1. AuCa2Pt (space group Amm2), ε_[100] = -1.2%, uniaxial: DFT (r2SCAN) unit-cell parameter a 4.423 Å, lattice constant b 3.977 Å, c 10.84 Å, density 8.227 g cm⁻³, average nearest-neighbour interatomic distance 2.916 Å, minimum distance from Ca to its nearest neighbors 3.016 Å
2. MoTe6V2 (space group C2/m): r2SCAN+rVV10 E_f -0.3 eV per atom
3. Cl2Fe2O4Pb3 (space group I4/mmm): DFT-LDA calculated band gap 0.0 eV
4. AgAuBaSeSiTe3 (space group P1): PET-OMat-S (machine-learned potential) B_0 23 GPa
5. Al2BaO6Zr (space group R32), P = 6 GPa: DFT (PBEsol) effective mass of electrons 1.52 m₀
6. Al2GeO7Sn (space group Cm): SG4 calculated min. direct gap 2.718 eV
7. As2MoTi (space group Pmc21), ε_[001] = -2%, uniaxial: DFT (r2SCAN) longest Ti–X distance (X = first-shell neighbor) 2.959 Å, mean lateral strain ε_lat 0.627 %
8. Cr3Se4 (space group R-3): DFT (PBEsol) (remark: doubtful: the average over energy may be far from the value at the Fermi level itself, and can even change the other way) average DOS within approximately ±0.4 eV of the Fermi level 0.773 states/eV per atom
9. IrSbP (space group P21/c), +0.8% biaxial strain in the (001) plane: hybrid DFT (HSE06) atomic volume 19 Å³ per atom
10. AgIr3Ti8 (space group P4/mmm): PET-OMat-S (machine-learned potential) atomic volume 16 Å³ per atom
11. CuAlSnSe4 (space group Imma): DFT (PBEsol) E_f -0.5 eV per atom
12. MoNb11 (space group Immm): r2SCAN+SOC average DOS within approximately ±0.4 eV of the Fermi level 1.289 states/eV per atom
13. Al4CO4 (space group Cmc21): r2SCAN+D4 atomic volume 12 Å³ per atom; vs experiment: volume 12.46 Å³/atom (diffraction)
14. LiNbIrAl (space group P-42m), +1.6% biaxial strain in the (100) plane, other dimensions held: DFT (r2SCAN) average DOS within approximately ±0.4 eV of the Fermi level 0.200 states/eV per atom, strain energy per atom 8.532 meV per atom, average in-plane stress (σ_xx + σ_yy)/2 (tensile > 0) 5.596 GPa
15. Ag4Al3La (space group R-3m), cell parameters taken from LaPd4Al3: DFT (r2SCAN) average DOS within approximately ±0.2 eV of the Fermi level 0.364 states/eV per atom
16. Hf2Zr2Al3 (space group P6/mmm): hybrid DFT (HSE06) calculated band gap 0.0 eV
17. C3In2Zr5 (space group R-3m): DFT (r2SCAN) density 6.908 g cm⁻³, average nearest-neighbour interatomic distance 2.470 Å, unit-cell parameter a 3.363 Å, c 53.15 Å, avg. NN distance at the In site (12 neighbors) 3.274 Å
18. NbSbO5 (space group P4/nmm), on the lattice of NbVO5: DFT (PBEsol) shear modulus (VRH average) 33.85 GPa, polycrystalline Young's modulus (Hill) 93.41 GPa, elastic modulus C11 181.6 GPa, elastic modulus C12 130.5 GPa, elastic modulus C13 105.9 GPa
19. Mg2TiO4 (space group Imma), -2.4% biaxial strain in the (010) plane: rigid-ion Morse (force field) atomic volume 11 Å³ per atom
20. CrRuIr2 (space group P4/mmm): DFT (PBEsol) net magnetic moment μ 0.2 μB/atom
21. AgLuMo2O8 (space group P-3m1), P = 20 GPa: N12-SX calculated band gap 3.7 eV; vs experiment: AgLuMo2O8 (scheelite-type, I41/a) at ambient pressure: band gap 3.08 eV
22. In2N5Y3 (space group Immm): rSCAN (remark: doubtful) hole eff. mass (directional harmonic avg.) 0.494 m₀
23. Ta11W (space group Cmmm), (001) biaxial strain, ε = +1.5%: PET-OMAD-S (machine-learned potential) atomic volume 18 Å³ per atom
24. C8H16N2O8S2 (space group P-1), ε_[001] = -1%, uniaxial: r2SCAN+D3(BJ) strain energy per atom 0.001 meV per atom, applied uniaxial stress (σ > 0 for tension) -0.187 GPa